DFT results

PET-OMAD-S (machine-learned potential) run on SnGeSeTe (space group P4/mmm) finished: K_0 = 55 GPa
MEAM (force field) run on MnFe₂Co (space group P-6m2) finished: K_0 = 177 GPa
DFT (PBEsol) run on Ru2FePb (space group Fm-3m) finished: K_0 = 208 GPa
DFT (PBEsol) run on Al₃PAsSb (space group P3m1) finished: K_0 = 68 GPa
PBE+D3 run on arsenic (space group C2/m) finished: K_0 = 81 GPa; vs observed: As (R-3m): bulk modulus = 41.2 GPa (single crystal, single-crystal X-ray diffraction in helium at room temperature)
PET-OMat-S (machine-learned potential) run on ZnSiH₆ (space group Imma) finished: K_0 = 25 GPa
MACE-MPA-0 (machine-learned potential) run on VCoSi (space group F-43m) finished: K_0 = 193 GPa
PET-OMat-S (machine-learned potential) run on L12 FeNi3 (space group Pm-3m) finished: K_0 = 161 GPa
DFT (PBEsol) run on palladium finished: K_0 = 205 GPa; vs observed: bulk modulus = 180.8 GPa (300 K)
MACE-MPA-0 (machine-learned potential) run on La₂YTaO₇ (space group Cmmm) finished: K_0 = 140 GPa
PET-OMAD-S (machine-learned potential) run on AlW₆ (space group Fmmm) finished: K_0 = 262 GPa
SevenNet-l3i5 (machine-learned potential) run on Sr2Sc2CAs2 (space group P-6m2) finished: K_0 = 62 GPa
PBE+D3(BJ) run on Cs₂TlGaF₆ (space group Fm-3m) finished: K_0 = 37 GPa
DFT (PBE) run on vacancy-ordered double perovskite potassium hexabromostannate(IV) (space group Fm-3m) finished: K_0 = 11 GPa; vs observed: K2SnBr6 (phase not stated): bulk modulus = 12.5 GPa
MACE-MPA-0 (machine-learned potential) run on Fe₃PdPtNi (space group P3m1) finished: K_0 = 187 GPa
rVV10 run on ordered In₀.₂₅Ga₀.₇₅Te (space group P3m1) finished: K_0 = 26 GPa
PET-OMat-S (machine-learned potential) run on vanadium(IV) carbide (space group Fm-3m), keeping the TaC lattice finished: K_0 = 116 GPa
PET-OMAD-S (machine-learned potential) run on W₃ZrO₈ (space group P2/m) finished: K_0 = 258 GPa
MACE-MPA-0 (machine-learned potential) run on NiPtGeSi (space group Pm) finished: K_0 = 151 GPa
PET-MAD-S 1.6 (machine-learned potential) run on Ga5N4As (space group I-4m2) finished: K_0 = 149 GPa
vdW-DF-cx run on MgZn4S3Se2 (space group R3m) finished: K_0 = 63 GPa
PET-OMAD-S (machine-learned potential) run on tritin tetranitride (space group P6₃) finished: K_0 = 110 GPa; vs observed: Sn3N4 (γ, spinel, Fd-3m): bulk modulus = 149 GPa (equation of state)
DFT-LDA run on ordered AlSe₀.₅S₀.₅ (space group P-6m2) finished: K_0 = 34 GPa
DFT-LDA run on hexagonal WO3 (space group P6/mmm) finished: K_0 = 195 GPa; vs observed: WO3 (P21/c): bulk modulus = 27 GPa
PET-MAD-S 1.6 (machine-learned potential) run on Mg₆SeTe₅ (space group Cm) finished: K_0 = 37 GPa
MACE-MPA-0 (machine-learned potential) run on RuNi₃SiGe₃ (space group Pm) finished: K_0 = 141 GPa
MACE-MPA-0 (machine-learned potential) run on TiSbSe₂Te₂ (space group Pm) finished: K_0 = 14 GPa
DFT (PBEsol) run on columbium finished: K_0 = 181 GPa; vs observed: bulk modulus = 170 GPa
PET-OMAD-S (machine-learned potential) run on YScB4N6 (space group Cm) finished: K_0 = 207 GPa
PET-OMAD-S (machine-learned potential) run on ordered SnS₁.₂₅Se₀.₇₅ (space group Cm) finished: K_0 = 38 GPa
Stillinger-Weber (force field) run on Hg₃Zn₃S₅Se (space group P3m1) finished: K_0 = 80 GPa
MACE-MPA-0 (machine-learned potential) run on Ba2PbZrO6 (space group P4/mmm) finished: K_0 = 124 GPa